First-principles data

According to BLYP, rock-salt RbCl (space group Fm-3m) has a volume of 39.5 Å³ per atom. When it is measured, the volume is 35.63 Å³/atom (diffraction). According to OFR2, cubic CdS (space group F-43m) has a calculated least direct gap of 1.18 eV. As measured, it has a band gap of 2.42 eV (sphalerite, 298 K). At the r2SCAN meta-GGA level, alpha-Mg₃Bi₂ shows a cohesive energy of 2.26 eV per atom. At the r2SCAN with independent particles and HSE06's gap, at long wavelengths level, beta-LiGaO₂ (structure from r2SCAN relaxation) shows a refractive index of 1.72 and a birefringence of 0.0114. In the lab, it shows a refractive index of 1.7589 (single crystal, at 620 nm, middle principal value).